Experiment gives SiC (24-layer polytype, R3m) a volume of 10.37 Å³/atom (diffraction). We ran DFT (PBEsol) on rhombohedral SiC [R-3m] and found that its V/N is 10.9 Å^3/atom.
We ran PBE+D3(BJ) on monoclinic AlB3N4 [Cm] and found that its V/N is 7.0 Å^3/atom.
When tetragonal ordered InP0.75Sb0.25 [I-42m] is calculated with MACE-MPA-0 (machine-learned potential), the V/N is 28.7 Å^3/atom.
We ran MACE-MPA-0 (machine-learned potential) on orthorhombic Mg2BeB2O6 [Pnn2] and found that its V/N is 8.7 Å^3/atom.
We ran SevenNet-l3i5 (machine-learned potential) on rhombohedral FeCoSi4 [R-3m] and found that its V/N is 12.9 Å^3/atom.
We ran MEAM (force field) on NiAl2 [Immm] and found that its V/N is 13.3 Å^3/atom.
When InGa2AlP3As [Cm] is calculated with DFT-LDA, the V/N is 21.9 Å^3/atom.
We ran r2SCAN meta-GGA on orthorhombic Pd5PtGe3 [Amm2] and found that its V/N is 15.2 Å^3/atom.
When monoclinic BiInSe3 [P21/m] is calculated with PET-OMat-S+D3(BJ) (machine-learned potential), the V/N is 26.6 Å^3/atom.
Measurements on ZrIr3 (Pm-3m) find a volume of 15.33 Å³/atom (diffraction). When Cu3Au-type ZrIr3 is calculated with DFT-LDA, the V/N is 14.9 Å^3/atom.
In the lab, TaGe2 (P6222) shows a volume of 15.79 Å³/atom (diffraction). We ran DFT (PBE) on hexagonal TaGe2 [P6222] and found that its V/N is 16.4 Å^3/atom.
In experiments on GeBi2Te4 (R-3m), the volume is 29.61 Å³/atom (diffraction). We ran DFT-LDA on rhombohedral GeBi2Te4 [R-3m] and found that its V/N is 31.2 Å^3/atom.
When monoclinic BiSbS3 [P21/m] is calculated with r2SCAN+D3(BJ)-ATM, the V/N is 26.0 Å^3/atom.
Measurements on PbAl2O4 (Ama2) find a volume of 14.14 Å³/atom (diffraction). When PbAl2O4 [Ama2] is calculated with SevenNet-0+D3(BJ) (machine-learned potential), the V/N is 14.3 Å^3/atom.
When BiSb3Se2Te2S2 [Cm] is calculated with PET-OMAD-S+D3(BJ) (machine-learned potential), the V/N is 26.4 Å^3/atom.
We ran PET-MAD-S 1.6 (machine-learned potential) on CsKMg2F6 [Fm-3m] and found that its V/N is 13.8 Å^3/atom.
We ran EAM (force field) on W3Ag2 [Fmmm] and found that its V/N is 16.8 Å^3/atom.
We ran PET-MAD-S 1.6 (machine-learned potential) on monoclinic SnPbSi6C4Ge4 [Pm] and found that its V/N is 16.8 Å^3/atom.
In the lab, MgCl2 (R-3m) shows a volume of 21.88 Å³/atom (diffraction). We ran PET-OMAD-S+D3(BJ) (machine-learned potential) on CdCl2-type MgCl2 and found that its V/N is 21.0 Å^3/atom.
As measured, YVO4 (I41/amd) has a volume of 13.28 Å³/atom (diffraction). When wakefieldite (YVO4) is calculated with LDA+U, the V/N is 12.7 Å^3/atom.
When triclinic Hf2ZrSi3N8 [P1] is calculated with PET-OMAD-S (machine-learned potential), the V/N is 11.6 Å^3/atom.
We ran DFT (PBEsol) on triclinic ordered ZnSi0.75Ge0.25N2 [P1] and found that its V/N is 10.5 Å^3/atom.
When tetragonal VNbO4 [P-421m] is calculated with DFT (PBE), the V/N is 11.1 Å^3/atom.
When 3R-MoSSe is calculated with DFT-LDA, the V/N is 18.0 Å^3/atom.
We ran r2SCAN meta-GGA on triclinic ordered Sr1.5Ca0.5Pd2In [P1] and found that its V/N is 25.1 Å^3/atom.
We ran DFT (PBEsol) on monoclinic ordered Mg0.25Cd0.75Se0.5Te0.5 [Pm] and found that its V/N is 30.6 Å^3/atom.
We ran EAM (force field) on MgPb [C2/m] and found that its V/N is 25.9 Å^3/atom.
When rhombohedral ordered In0.4Al0.6P0.4As0.6 [R3m] is calculated with DFT-LDA, the V/N is 23.3 Å^3/atom.
We ran DFT (PBEsol) on monoclinic ZnSnO3 [C2/m] and found that its V/N is 12.3 Å^3/atom.
We ran SevenNet-l3i5 (machine-learned potential) on rutile-type RhO2 and found that its V/N is 10.8 Å^3/atom.
We ran MACE-MPA-0 (machine-learned potential) on orthorhombic ThAl2Pt [Cmcm] and found that its V/N is 20.2 Å^3/atom.
When D03 TaW3 is calculated with DFT (PBEsol), the V/N is 16.1 Å^3/atom.